{"compound": "BaGdO2", "space_group": "R-3m", "system": "(0001) surface plane", "method": "r2SCAN", "work function [eV]": 2.63}
{"compound": "CdZn2BeTe4", "space_group": "P-42m", "method": "r2SCAN+rVV10", "volume [Å³ per atom]": 28.1}
{"compound": "MgMoO4", "space_group": "R-3", "method": "HSE06", "calculated bandgap energy [eV]": 5.27, "expt.": "MgMoO4 (C2/m): band gap = 4.97 eV (single crystal, optical absorption edge)"}
{"compound": "TaNi", "space_group": "R-3m", "system": "(01-18) surface plane", "method": "r2SCAN", "surface energy [J m⁻²]": 2.84}
{"compound": "Hf2VSi2", "space_group": "P4/mbm", "system": "(100) surface", "method": "r2SCAN", "surface energy [J m⁻²]": 2.26}
{"compound": "ScTe2", "space_group": "P-3m1", "method": "r2SCAN+D4", "bulk elastic modulus [GPa]": 26}
{"compound": "CaY3ZnInSe8", "space_group": "Pmn21", "method": "r2SCAN+rVV10", "formation energy [eV/atom]": -1.73}
{"compound": "InNbN2", "space_group": "P63/mmc", "system": "temperature: 300, doping: 20", "method": "r2SCAN's bands with HSE06's correction to the gap (with spin-orbit coupling)", "calculated band gap with SOC (negative for band overlap) [eV]": 0.56}
{"compound": "Cd2NF", "space_group": "I41/amd", "method": "HSE06+D3", "calculated bandgap energy [eV]": 0.00, "expt.": "Cd2NF (alloy, Fm-3m): optical gap = 2.48 eV (298 K, UV-vis diffuse reflectance)"}
{"compound": "Lu2Hf3S9", "space_group": "C2/m", "system": "element: S", "method": "r2SCAN+D4", "surface V_S formation energy [eV]": 4.30}
{"compound": "PdCd7P16", "space_group": "P1", "method": "r2SCANh", "bandgap calculated with spin–orbit coupling (SOC) [eV]": 0.65, "mass per unit volume [g/cm^3]": 4.25, "decomposition energy ΔEd (compound minus competing phases) [meV atom⁻¹]": 73}
{"compound": "Mn6VSi11O30", "space_group": "P1", "method": "r2SCAN+U", "formation energy [eV/atom]": -2.73}
{"compound": "Ga2TiO5", "space_group": "Pnma", "method": "HSE06", "calculated bandgap energy [eV]": 3.04}
{"compound": "M'-type GdTaO4", "method": "r2SCAN+rVV10", "formation energy [eV/atom]": -3.57}
{"compound": "Ge2ON2", "space_group": "Cmc21", "system": "(110) surface", "method": "r2SCAN+rVV10", "surface energy [J m⁻²]": 1.65}
{"compound": "Pt3Pb2Te2", "space_group": "R-3m", "method": "r2SCAN", "net magnetization [Bohr magnetons per atom]": 0.00}
{"compound": "TiSi17N24", "space_group": "Pm", "method": "r2SCAN", "modulus of rigidity [GPa]": 120, "Young's modulus E [GPa]": 309}
{"compound": "MnAuF9", "space_group": "P-3", "method": "r2SCAN+rVV10", "formation energy [eV/atom]": -1.71}
{"compound": "ThAgPO", "space_group": "P4/nmm", "method": "r2SCAN", "mass per unit volume [g/cm^3]": 9.20, "decomposition energy ΔEd (compound minus competing phases) [meV atom⁻¹]": -13, "cohesive energy per atom [eV/atom]": 5.83}
{"compound": "β-KBiS2", "method": "HSE06", "calculated minimum direct band gap [eV]": 2.46, "bandgap calculated with spin–orbit coupling (SOC) [eV]": 1.55, "expt.": "band gap = 1.55 eV (powder, diffuse reflectance); KBiS2 (alloy, Fm-3m): band gap = 1.23 eV (diffuse reflectance)"}
{"compound": "Hf2As4O13", "space_group": "P21", "system": "gap: G0W0", "method": "the Bethe-Salpeter equation (on r2SCAN's bands)", "BSE binding energy of the lowest singlet exciton [eV]": 0.853, "energy difference ΔE between the first non-dark singlet state and the lowest singlet state [meV]": 0.000, "singlet–triplet exchange splitting of the lowest exciton [meV]": 966.4}
{"compound": "NiSnP2S6", "space_group": "R3", "method": "r2SCAN+rVV10", "modulus of rigidity [GPa]": 14, "Young's modulus E [GPa]": 37}
{"compound": "RbScI3", "space_group": "P63/mmc", "method": "HSE06", "calculated bandgap energy [eV]": 1.19}
{"compound": "In5Al7O18", "space_group": "Cm", "method": "HSE06", "net magnetization [Bohr magnetons per atom]": 0.00}